Simulation summary

According to DFT-r2SCAN, Nb12Sn3Sb in Pmmm has a volume per atom of 19 Å3/atom.
At the r2SCAN+rVV10 level, Ca2MgO2Br2 in I4/mmm shows a volume per atom of 18 Å3/atom.
At the DFT-r2SCAN level, Mg5Ga2Sn in I4/mcm shows a volume per atom of 21 Å3/atom.
According to DFT-r2SCAN, PuPa<sub>3</sub>Cs<sub>2</sub>O<sub>12</sub> in R-3m, no. 166 has a volume per atom of 20 Å3/atom.
At the r2SCAN+U level, FePO4 in P-1 shows a volume per atom of 13 Å3/atom. Measurements on FePO4 (P3121) find a volume of 13.94 Å³/atom (diffraction).
According to DFT-r2SCAN, RhAuSn4 in P4/mmm has a volume per atom of 23 Å3/atom.
At the DFT-r2SCAN level, CaMgAgAu in F-43m shows a volume per atom of 21 Å3/atom.
At the DFT-r2SCAN level, In<sub>4</sub>Zr<sub>5</sub> in P6<sub>3</sub>/mcm, no. 193 shows a volume per atom of 22 Å3/atom.
According to DFT-r2SCAN, SnInAg in P1, no. 1 has a volume per atom of 24 Å3/atom.
According to DFT-r2SCAN, BiZnSr2N in P4/mmm has a volume per atom of 24 Å3/atom.
According to r2SCAN+rVV10, TlNaCs<sub>2</sub>Cl<sub>4</sub> in P2/m, no. 10 has a volume per atom of 34 Å3/atom.
According to DFT-r2SCAN, zinc dichromate (ZnCr<sub>2</sub>O<sub>7</sub>) in P2<sub>1</sub>, no. 4 has a volume per atom of 16 Å3/atom.